Simulation summary

hcp Fe / revPBE (remark: doubtful) / DOS within ~0.4 eV of E_F 1.336 states/eV per atom
Sc3InAlN5 (space group I4mm, tetragonal) / PBEsol / ΔE_f -1.40 eV atom⁻¹
Si5GeN8 (space group I-4) / PET-OMat-S (machine-learned potential) / ΔE_f -0.89 eV atom⁻¹
WS2, vanadium-for-W substitution in a sheet, 1-in-12 replacement / r2SCAN (remark: doubtful: it includes the strain energy of another functional's geometry) / substitution energy -0.01 eV
zinc-blende GaP (space group F-43m), neutral Ga vacancy, 32-atom cell, Ga-rich / PBEsol / defect formation enthalpy ΔH_f 4.40 eV
Ga2TeSe (space group P-3m1, trigonal), atomically thin sheet, thickness 1 layer / HSE06 / calculated smallest direct gap 2.062 eV [experiment: GaTe0.5Se0.5 (alloy, monoclinic, C2/m): band gap 1.8 eV (nanostructure, photoluminescence)]
Hf3Ge2 (space group P4/mbm, tetragonal), (100) face, slab thickness = 7.1 Å / PBEsol / surface energy σ 2.39 J m-2
La2TeI2 (space group R-3m, rhombohedral), atomically thin sheet, thickness 1 layer / r2SCAN+D3(BJ) (remark: doubtful: it includes the strain energy of another functional's geometry) / ΔE_f -1.85 eV atom⁻¹
LaCuSbO (space group P4/nmm, tetragonal) / PBE / lattice constant a 4.087 Å / unit cell dimension c 9.993 Å / mass per unit volume 6.769 g/cm^3 / mean NN distance 2.511 Å / shortest interatomic distance 2.380 Å
Mg2GeSnN4 (space group Pc) / PBE0@PBE / calculated E_g 3.63 eV
Y2Sc3N5 (space group C2/m, monoclinic), (100) face, slab thickness = 19.0 Å / PBEsol / calculated E_g 0.31 eV
TiS2 (space group P4_2/mnm, tetragonal) / PBEsol / mean atomic volume 18.9 Å³ per atom [experiment: TiS2 (C2/m): volume 39.12 Å³/atom (diffraction)]